compound  space group  case  expt.  method  remark  result
hcp technetium  -  -  a = 2.743, c = 4.4 Å (hexagonal)  RPBE  -  lattice constant a 2.764 Å; length of lattice vector c 4.422 Å
Li₂In₂SiSe₆  #9  structure relaxed with r2SCAN+rVV10  optical gap = 2.54 eV (at an unstated temperature)  GLLB-SC  -  calculated Eg 2.95 eV
xenotime terbium phosphate  -  -  -  r²SCAN+D4  -  orientation-averaged shear modulus G 65.4 GPa; Young's modulus of a randomly oriented polycrystal 172 GPa; isotropic transverse contraction ratio 0.318; elastic constant C11 298 GPa; elastic constant C12 31.7 GPa; elastic constant C13 103 GPa
sodium indate  #166  -  -  r2SCAN meta-GGA  -  mean atomic volume 12.4 Å3/atom
Ba2BiInS5  Cmc21  -  -  RPBE  -  heat of formation -1.22 eV per atom
rock salt cerium monosulfide  -  -  a = 5.779 Å (NaCl type, 298 K)  r2SCAN meta-GGA  -  lattice constant a 5.808 Å
L12 ScPt₃  #221  -  -  BEEF-vdW  -  net magnetization 0.00 Bohr magnetons per atom
CuHg(SeO₃)₂  #14  -  -  r2SCAN meta-GGA  -  binding energy per atom relative to free atoms 3.39 eV per atom
CsInTe₂  #15  -  -  PBE0  -  lattice constant a 12.574 Å; b lattice parameter 12.575 Å; length of lattice vector c 18.300 Å; lattice angle β 99.87 degrees
bismuth copper oxyselenide  #129  r2SCAN-optimized structure  band gap = 0.8 eV (ZrSiCuAs type, approximate)  HSE06 hybrid DFT  -  calculated Eg 1.13 eV
spinel mercury chromium selenide  -  -  -  r²SCAN+D4  -  mean atomic volume 22.4 Å3/atom
rock salt strontium selenide  #225  structure relaxed with r2SCAN+rVV10  band gap = 3.81 eV (NaCl structure, 2 K, indirect, X-Gamma)  r²SCAN+rVV10 with independent particles and G0W0's gap, where absorption reaches 1 per μm  by direct transitions alone, 0.64 eV above the indirect gap  calculated Eg,opt 4.65 eV
Mo₅Ge₃  #193  -  -  vdW-DF-cx  -  lattice constant a 7.388 Å; length of lattice vector c 5.095 Å
marcasite-type RuP2  Pnnm  -  -  B3LYP  -  heat of formation -0.68 eV per atom
ZnTe  F-43m  on the r2SCAN+rVV10 structure  band gap = 2.26 eV (cubic, 300 K)  an optimally tuned hybrid with spin-orbit coupling  -  calculated Eg (direct) 2.35 eV
rock salt lithium iodide  -  -  electronic permittivity = 3.8  r²SCAN0  -  clamped-ion dielectric permittivity ε(∞) 3.67